{"formula": "PbAg2SrCl6", "sg": "R-3", "case": "at p = 4.5 GPa", "xc": "evGW0@r²SCAN", "computed minimum direct band gap [eV]": 5.436}
{"formula": "wurtzite beryllia", "case": "-1.5% uniaxial strain parallel to [0001]", "experiment": "unstrained BeO (P63mc): band gap = 10.6 eV", "xc": "HSE06", "computed minimum direct band gap [eV]": 9.582}
{"formula": "NbMoCN", "sg": "P2_1/m", "case": "in the unit cell of TiNbCN", "xc": "HSE06", "N(E) within ~0.2 eV of E_F [states/eV per atom]": 0.298}
{"formula": "lanthanum orthoniobate", "sg": "P2/c", "experiment": "LaNbO4 (monoclinic fergusonite, C2/c): band gap = 4.35 eV (powder, UV-vis diffuse reflectance)", "xc": "LDA", "computed electronic band gap [eV]": 3.37}